First-principles data

In the lab, FeSiO3 (Pbca) shows a formation enthalpy of -2390.4 kJ/mol for Fe2Si2O6, or -2.4775 eV/atom (ferrosilite, 298 K). At the B3LYP level, ferrosilite (ferrous metasilicate) [Pbca] shows an enthalpy of formation of -2.47 eV per atom. According to vdW-DF3-opt2, orthorhombic osmium diboride has an enthalpy of formation of -0.20 eV per atom. Experimentally, Cu12Sb4S13 (I-43m) has a formation enthalpy of -929 kJ/mol (at 298 K, by electromotive force measurements). According to r2SCAN+rVV10, Cu12Sb4S13 tetrahedrite has an enthalpy of formation of -0.31 eV per atom. At the r2SCANh level, double perovskite Ca2InNbO6 shows an enthalpy of formation of -2.91 eV per atom. Measurements on NiCr2O4 (Fd-3m) find a formation enthalpy of -1375.7 kJ/mol (cubic, 298 K). According to BEEF-vdW, spinel nickel chromite [Fd-3m] has an enthalpy of formation of -1.65 eV per atom. In the lab, WOF4 (C2/m) shows a formation enthalpy of -333.3 kcal/mol (298 K). At the revPBE+D3 level, triclinic tungsten oxytetrafluoride (WOF4) [P-1] (remark: D3 may have made this false) shows an enthalpy of formation of -2.48 eV per atom. Measurements on Ni3TeO6 (R3) find a formation enthalpy of -1265 kJ/mol (powder, 298 K, transpiration vapour pressure). At the revTPSS level, Ni3TeO6 [R3] shows an enthalpy of formation of -0.87 eV per atom. At the HSEsol level, hexagonal GdAgGe [P-62m] shows an enthalpy of formation of -0.73 eV per atom. According to r2SCAN+U, CaMn2O4 [Pbcm] has an enthalpy of formation of -2.47 eV per atom. Measurements on ScRu (Pm-3m) find a formation enthalpy of -89 kJ/mol (give or take 0.023, by direct synthesis calorimetry). According to r2SCAN0, B2 ScRu [Pm-3m] has an enthalpy of formation of -0.74 eV per atom. According to optB88-vdW, Be3Mn4Si3O12S [P-43n] has an enthalpy of formation of -2.45 eV per atom. At the r2SCAN+rVV10 level, double perovskite Ba2EuSbO6 shows an enthalpy of formation of -2.83 eV per atom. As measured, NaH3Se2O6 (P21/c) has a formation enthalpy of -1316.6 kJ/mol (single crystal, 298.15 K, solution/reaction calorimetry). At the r2SCAN+rVV10 level, monoclinic sodium trihydrogen selenite (NaH3Se2O6) [P21/c] shows an enthalpy of formation of -1.11 eV per atom. At the vdW-DF-cx level, cubic Ni2ZrAl [Fm-3m] shows an enthalpy of formation of -0.62 eV per atom. At the revPBE+D3 level, orthorhombic molybdenum borocarbide (Mo2BC) [Cmcm] shows an enthalpy of formation of -0.34 eV per atom. According to r2SCAN0, tetragonal cobalt tantalate (CoTa2O6) [P42/mnm] has an enthalpy of formation of -2.90 eV per atom. At the PBEsol level, tetragonal vanadyl molybdate (VMoO5) [P4/n] shows an enthalpy of formation of -2.15 eV per atom. When OsO2 (P42/mnm) is measured, the formation enthalpy is -70.4 kcal/mol, or -1.02 eV/atom (298 K). At the rVV10 level, OsO2 [P42/mnm] shows an enthalpy of formation of -1.12 eV per atom. According to HSE06+D3, orthorhombic cesium tetrachlorocuprate (Cs2CuCl4) [Pnma] has an enthalpy of formation of -1.66 eV per atom. According to r²SCAN, perovskite samarium scandate has an enthalpy of formation of -3.83 eV per atom. When KClO3 (P21/m) is measured, the formation enthalpy is -93.5 kcal/mol (298 K). According to PBEsol, monoclinic potassium chlorate has an enthalpy of formation of -0.83 eV per atom. In experiments on MoBr3 (phase not stated), the formation enthalpy is -0.736 eV/atom (298 K). According to optB86b-vdW, orthorhombic molybdenum tribromide (MoBr3) [Pmmn] has an enthalpy of formation of -0.55 eV per atom. According to B3LYP, BaSm2ZnO5 [Pnma] has an enthalpy of formation of -3.06 eV per atom. As measured, Cd3As2 (I41/acd) has a formation enthalpy of -10 kcal/mol, or -0.0867 eV/atom (298 K). At the r²SCAN level, alpha-cadmium arsenide [I41/acd] shows an enthalpy of formation of -0.18 eV per atom.